Computed values

Experiment gives NbC (Fm-3m) a volume of 11.16 Å³/atom (diffraction). rock-salt NbC [Fm-3m] was studied in MACE-MPA-0 (machine-learned potential), where its average volume per atom equals 11.4 Å³ per atom.
Within HSE06, the (100) surface of W3Si4 [I4/mmm] (4.8 Å film) is found to have a WF of 4.67 eV.
The point defect Pb_{Ag} (next to 6 Al and 3 Y) in YAgAl [P31m] (1 out of 9) was studied in LDA, where its DOS within ~0.4 eV of E_F equals 0.507 states/eV per atom.
The point defect S_{Se} (site 2 of 3) in Pd3NiSe8 [C2/m] (1 out of 24) was studied in OFR2 (remark: doubtful: it includes the strain energy of another functional's geometry), where its ΔE_sub equals 0.05 eV.
Within rVV10, ThOPo [P4/nmm] is found to have an average electron effective mass of 0.47 m_0.
the (311) alpha-Sn surface (H-capped slab of thickness 7.9 Å) was studied in LDA, where its IP equals 4.87 eV.
Experimentally, Li3SbO4 (P2/c) has a volume of 9.49 Å³/atom (293 K, diffraction). Within LDA, Li3SbO4 [P2/c] is found to have an average volume per atom of 9.3 Å³ per atom.
Within LDA, the (100) surface of UPd2Ge2 [I4/mmm] (4.1 Å film) (remark: not the ground state) is found to have a magnetic moment per atom of 0.50 μB/atom.
A film with its surfaces parallel to the (010) planes of InBi (slab thickness of about 8 Å, indexed in the ordered cell, In atoms nearest the surface replaced with Tl) was studied in TASK (remark: doubtful: the run may have ended in a false, metastable or unconverged electronic or spin state), where its DOS within ~0.2 eV of E_F equals 0.605 states/eV per atom.
ordered Cd0.2Hg0.8S [Cm] was studied in PBEsol, where its lowest q = 0 optical phonon frequency ν_opt (minus sign if imaginary) equals 25.63 1/cm.
The point defect Cl_{I} (site 1 of 2) in CoI3 [C2/m] (1 out of 24) was studied in DD-r2SCANH, where its calculated largest gap near E_F equals 1.633 eV and its calculated energy of the lowest unoccupied state relative to the highest occupied state equals 1.633 eV.
A nanosheet of V2MoSe6 [C2/m] (2-layer) was studied in LDA, where its WF equals 5.45 eV.